compound	symmetry	case	functional	remark	result	expt.
MgO	Fm-3m	+2% biaxial strain in the (001) plane	PBEsol	without LO-TO splitting	highest Γ-point phonon frequency 437 cm-1	unstrained MgO (rocksalt, Fm-3m): highest zone-centre phonon = 401 cm⁻¹ (powder, IR absorption)
ScTl₂GaSe₄	P2/m	-	PBE	doubtful: it includes the strain energy of another functional's geometry	heat of formation -0.80 eV/atom	-
wurtzite AlSb	-	-	GW (G₀W₀@PBE)	-	calculated E_gap 1.44 eV	AlSb (F-43m): band gap = 1.6 eV (300 K)
NbTi2VO8	Cmm2	-	revPBE	-	net magnetization 0.16 μB per atom	-